Calculated properties

Calculations on Mn at the vanadium position in hexagonal vanadium diboride (substitution level 1/8) with GGA-PBE yield a lattice constant a of 2.995 Å, a lattice constant c of 3.039 Å, a mean distance from the doped site to its 12 nearest neighbours of 2.298 Å and a change in volume per atom of -0.210 %.

Calculations on an ultrathin sheet of Mo₃SeTe₅ with GGA-PBEsol (remark: doubtful) yield an ionization potential of 5.1 eV.

Calculations on a (110) slab of tetragonal silicon disulfide (slab thickness = 11.4 Å) with PBE+D3 yield an ionization potential of 6.8 eV.

With GGA-PBEsol, we obtain for an ultrathin sheet of alpha-germanium selenide in Pnma (3 monolayers) an ionization potential of 4.6 eV. When GeSe (orthorhombic (GeS-type, Pnma)) is measured, the ionisation energy is 5.47 eV (photoemission).

Calculations on Pt3Ga in R-3m with revPBE yield a density of states within about 0.4 eV of the Fermi level of 0.568 states/eV per atom.

With PET-OMAD-S (machine-learned potential), we obtain for TaNbN in P3m1 a volume of 13 Å³ per atom.

With DFT-LDA, we obtain for an ultrathin sheet of SeTeW in P6₃mc (number of layers: 1) (remark: doubtful) an ionization potential of 5.8 eV.

With r2SCAN+rVV10, we obtain for a neutral S vacancy in 1T-NbS2 in P-3m1 (under +1% of biaxial strain in the (0001) plane, 27-atom cell) a density of states within about 0.4 eV of the Fermi level of 0.409 states/eV per atom.

Calculations on SSb₄Se₃Te₂ in Cm with DFT-LDA yield a theoretical band gap of 0.5 eV.

Calculations on a (110) slab of C₃NbTaTi in I4mm (slab thickness = 6.6 Å) with GGA-PBEsol yield a density of states within about 0.2 eV of the Fermi level of 0.231 states/eV per atom.

Calculations on an ultrathin sheet of α-titanium trichloride (2 monolayers) with PBE+D3(BJ) yield a mean distance to the nearest neighbour of 2.413 Å, a height between the outermost atoms of 8.734 Å and a mean spacing of the layers of 5.906 Å.

Calculations on Ga substituting for Al in CdInAlO4 in R3m (1 in 4) with HSE06@PBE yield a theoretical widest gap near the Fermi level of 2.325 eV and a theoretical gap between filled and empty levels of 2.325 eV.

Calculations on Hg at the Sr position in rock-salt strontium telluride in Fm3̄m (substitution level 1/16) with DFT-LDA (remark: doubtful: it includes the strain energy of another functional's geometry) yield a substitution energy of 4.4 eV.

Calculations on LuScGeSiO7 in P1 with GGA-PBEsol yield a volume of 12 Å³ per atom.

Calculations on GeHfO₈Sn₂ in Immm with GGA-PBEsol yield a lattice constant a of 6.279 Å, a lattice constant b of 6.636 Å, a lattice constant c of 6.685 Å, a density of 7.350 g/cm³, a mean distance to the nearest neighbour of 1.977 Å and a mean distance from Sn to its 6 nearest neighbours of 2.062 Å.

Calculations on Ga₂S₂Te in P1 with GGA-PBE yield a hole mass (harmonic mean over directions) of 0.946 m_e, a shear modulus (Hill average) of 16.29 GPa, a Young's modulus (Hill average) of 40.67 GPa, a highest zone-centre vibration of the computed cell of 366.9 cm⁻¹, an energy of mixing from Ga2S3 and Ga2Te3 in the Cc structure of 28.54 meV/atom and a Poisson's ratio (Hill average) of 0.248.

Calculations on AsLaPPd₂ in I4mm with GGA-PBEsol (remark: doubtful: it includes the strain energy of another functional's geometry) yield an energy of mixing from LaPd2As2 and LaPd2P2 in the I4/mmm structure of 0.913 meV/atom.

Calculations on Al₂Ga₄N₅P in P1 with SevenNet-l3i5 (machine-learned potential) yield a volume of 13 Å³ per atom.

With PET-MAD-S 1.6 (machine-learned potential), we obtain for a (110) slab of zinc-blende indium nitride (slab thickness = 10.6 Å) a surface energy of 1.5 J/m².

With SevenNet-l3i5 (machine-learned potential), we obtain for a (110) slab of chalcopyrite cadmium tin arsenide in I4̄2d (slab thickness = 6.5 Å) a surface energy of 0.4 J/m².

Calculations on the neutral Na self-interstitial in sodium cuprate(III) in Cmcm (32-atom supercell, elemental reference states) with MS2 (remark: doubtful: it includes the strain energy of another functional's geometry) yield a formation energy of -1.2 eV.

With r²SCAN, we obtain for a (101) slab of GaZr₂ in I4/mcm (slab thickness = 6.3 Å) (remark: doubtful: it includes the strain energy of another functional's geometry) a surface energy of 1.8 J/m².

With r²SCAN, we obtain for Zr substituting for Ti in Zn2TiO4 in P4322 (1 in 4) a lattice constant a of 6.060 Å, a lattice constant c of 8.458 Å, a mean distance from the doped site to its 6 nearest neighbours of 2.093 Å and a change in volume per atom of 2.369 %.

With GGA-PBEsol, we obtain for ordered Sn₀.₂₅Si₀.₇₅ in P4̄m2 a density of 4.644 g/cm³, a mean distance to the nearest neighbour of 2.611 Å, a lattice constant a of 5.074 Å, a lattice constant c of 2.819 Å, a mean distance from Sn to its 6 nearest neighbours of 2.745 Å and a mean distance from Si to its 6 nearest neighbours of 2.688 Å.

Calculations on I at the S position (next to 3 Hf) in HfS₂Se₂Sn in P3m1 (substitution level 1/8) with r2SCAN+D3(BJ) yield a lattice constant a of 3.728 Å, a lattice constant c of 12.43 Å, a mean distance from the doped site to its 3 nearest neighbours of 2.956 Å and a change in volume per atom of 2.929 %.

Calculations on CHfN₂Ti₂ in I4/mmm with PET-MAD-S 1.6 (machine-learned potential) yield a lowest optical phonon at the zone centre (negative if imaginary) of 162.1 cm⁻¹.

Calculations on the (001) surface of scheelite SrWO4 in I41/a (5.9 Å film) with r²SCAN yield an ionization potential of 7.4 eV.

Calculations on a (112̄0) slab of ordered In₀.₈Ga₀.₂P in R3m (slab thickness = 4.2 Å) with GGA-PBE yield a mean distance to the nearest neighbour of 2.454 Å, a distance between the film's outermost nuclei of 2.644 Å and a shortest distance between two atoms of 2.310 Å.

With GGA-PBE, we obtain for a (101̄0) slab of CHf₃N₂ in P3̄m1 (slab thickness = 5.6 Å) a density of states within about 0.2 eV of the Fermi level of 0.497 states/eV per atom.

With MACE-MPA-0 (machine-learned potential), we obtain for Ge₂HfO₈Zr in Pm a volume of 19 Å³ per atom.

With GGA-PBE, we obtain for the (100) surface of rutile TiO2 in P42/mnm (11.5 Å film) (remark: doubtful: it includes the strain energy of another functional's geometry) a surface energy of 0.6 J/m². Measurements on TiO2 (rutile, P42/mnm) find a mean surface energy of 2.2 J/m² (calorimetry).

With GGA-PBE, we obtain for the (010) surface of InSc2BN4 in Cm (3.4 Å film) (remark: doubtful: it includes the strain energy of another functional's geometry) a surface energy of 0.5 J/m².